{"formula": "InSbSe2Te", "sg": "R3m", "xc": "PBE+D3(BJ)", "remark": "without LO-TO splitting", "highest Γ-point phonon frequency [1/cm]": 189}
{"formula": "Re2MoO9", "sg": "P4/mmm", "xc": "MACE-MPA-0 (machine-learned potential)", "remark": "without LO-TO splitting", "highest Γ-point phonon frequency [1/cm]": 716}
{"formula": "KTaO3", "sg": "Pm-3m", "case": "+1.6% biaxial strain in the (111) plane", "xc": "MACE-MPA-0 (machine-learned potential)", "remark": "without LO-TO splitting", "highest Γ-point phonon frequency [1/cm]": 473, "measured": "unstrained KTaO3 (Pm-3m): highest zone-centre phonon = 546 cm⁻¹ (single crystal, 300 K, hyper-Raman scattering)"}
{"formula": "ScInO3", "sg": "R-3c", "xc": "SevenNet-l3i5 (machine-learned potential)", "remark": "without LO-TO splitting", "highest Γ-point phonon frequency [1/cm]": 603}